DFT results

Within LDA, barium strontium hafnium oxide (BaSrHf2O6) (space group Amm2) ((001) biaxial strain, ε = +2%) is found to have a maximum first-shell Sr–neighbour separation r_max of 2.950 Å and a (001) out-of-plane strain of -1.381 %.

Within HSE06@PBE, tin oxide (SnO2) (space group P3_221) is found to have a calculated bandgap of 3.4 eV. When SnO2 (P42/mnm) is measured, the band gap is 3.7 eV (n-type).

Al3B3N5P (space group P3m1) was studied in PBE+D3(BJ), where its formation energy equals -0.3 eV per atom.

Within GGA-PBEsol, breithauptite (NiSb) (space group P63/mmc) is found to have a calculated bandgap of 0.0 eV.

Within PET-OMat-S (machine-learned potential), cobalt nickel cadmium nitride (Co3Ni3Cd2N2) (space group P-4m2) is found to have a volume of 11 A^3/atom.

Within r²SCAN, zirconium sulfide (ZrS2) (space group Pca2_1) is found to have a volume of 20 A^3/atom.

InAl2BP4 (space group P3m1) was studied in GGA-PBEsol, where its volume equals 19 A^3/atom.

manganese sodium zinc nitride (Mn6NaZnN2) (space group P4/mmm) was studied in LDA, where its formation energy equals -0.1 eV per atom.

Within PET-OMat-S (machine-learned potential), gamma-Cu5Zn8 ((001) biaxial strain, ε = +1%) is found to have a volume of 14 A^3/atom. In experiments on unstrained Cu5Zn8 (I-43m), the volume is 13.46 Å³/atom (diffraction).

magnesium oxide (MgO) (space group P4/mmm) was studied in HSE06, where its calculated bandgap equals 3.3 eV. In experiments on MgO (rock salt, Fm-3m), the band gap is 7.83 eV.

TiO2 (space group P6222) was studied in r²SCAN, where its calculated direct band gap equals 3.959 eV. Measurements on TiO2 (anatase, I41/amd) find a smallest direct gap of 3.98 eV (experiment quoted from earlier work).

Within GGA-PBE, wurtzite GaP (space group P6_3mc) ((0001) biaxial strain, ε = +1%) is found to have a (0001) out-of-plane strain of -0.336 %.

SbBN2 (space group P3m1) was studied in PET-OMAD-S (machine-learned potential) (remark: without LO-TO splitting), where its highest Γ-point phonon frequency equals 829 1/cm.

tungsten vanadium oxide (WVO4) (space group I-4m2) was studied in PW91, where its near-Fermi-level density of states (DOS, window half-width ≈ 0.2 eV) equals 0.493 states/eV per atom, its spin polarization around the Fermi energy equals 77.07 % and its max. atomic spin moment m_s equals 1.942 μB.

Ag2Al2SeS3 (space group C2) ((001) biaxial strain, ε = +3%) was studied in LDA (remark: doubtful: it includes the strain energy of another functional's geometry), where its elastic strain energy equals 12.25 meV atom⁻¹.

Within PBE+U, TlVOF3 (space group P2_1) is found to have a max. atomic spin moment m_s of 1.070 μB.